Cd₄SeTe₃ (space group P3m1, #156) | bond-order (force field) | volume 32 Å³/atom
ScAlO₃ (space group R3̄, #148), at 4.5 GPa | DFT (PBEsol) | volume 10 Å³/atom; vs experiment: ScAlO3 (Pnma) at ambient pressure: volume = 9.30 Å³/atom (283 K, diffraction)
Tl2LiInCl6 (space group P-3m1) | DFT (LDA) | volume 24 Å³/atom
sinoite (Si₂N₂O), -1% biaxial strain in the (100) plane | PBE+D3(BJ) | volume 12 Å³/atom; vs experiment: unstrained Si2N2O (Cmc21): volume = 11.70 Å³/atom (diffraction)
AgIn (space group C2/m), +1.5% biaxial strain in the (001) plane | r2SCAN+SOC | volume 21 Å³/atom
Dy₂FeGe₃ (space group P6₃/mmc, #194) | DFT (PBE) | volume 20 Å³/atom
Zn₅S₂Se₂Te (space group I4̄m2, #119), +3% uniaxial strain along [001] | DFT (LDA) | volume 22 Å³/atom
GaAl₅N₃P₃ (space group Cm, #8) | MACE-MPA-0 (machine-learned potential) | volume 15 Å³/atom
β-Sc | DFT (r2SCAN) | volume 25 Å³/atom; vs experiment: Sc (P63/mmc): volume = 25.00 Å³/atom (diffraction)
c-BP, +0.8% biaxial strain in the (001) plane | DFT (PBE) | volume 12 Å³/atom; vs experiment: unstrained BP (F-43m): volume = 11.68 Å³/atom (diffraction)
ScNbAs2 (space group P-6m2) | SevenNet-0+D3(BJ) (machine-learned potential) | volume 19 Å³/atom
TaVN₂ (space group P3m1, #156) | PET-OMAD-S (machine-learned potential) | volume 12 Å³/atom
PdNiGeSi (space group P4mm), -0.8% biaxial strain in the (100) plane | DFT (PBE) | volume 14 Å³/atom
w-BN, +1% uniaxial strain along [11-20] | DFT (PBEsol) | volume 6 Å³/atom; vs experiment: unstrained BN (F-43m): volume = 5.91 Å³/atom (diffraction)
Nb₂AsP (space group Cm, #8), +0.8% uniaxial strain along [100] | PET-OMAD-S (machine-learned potential) | volume 16 Å³/atom
LuPrSn6 (space group P4/mmm) | SevenNet-0 (machine-learned potential) | volume 27 Å³/atom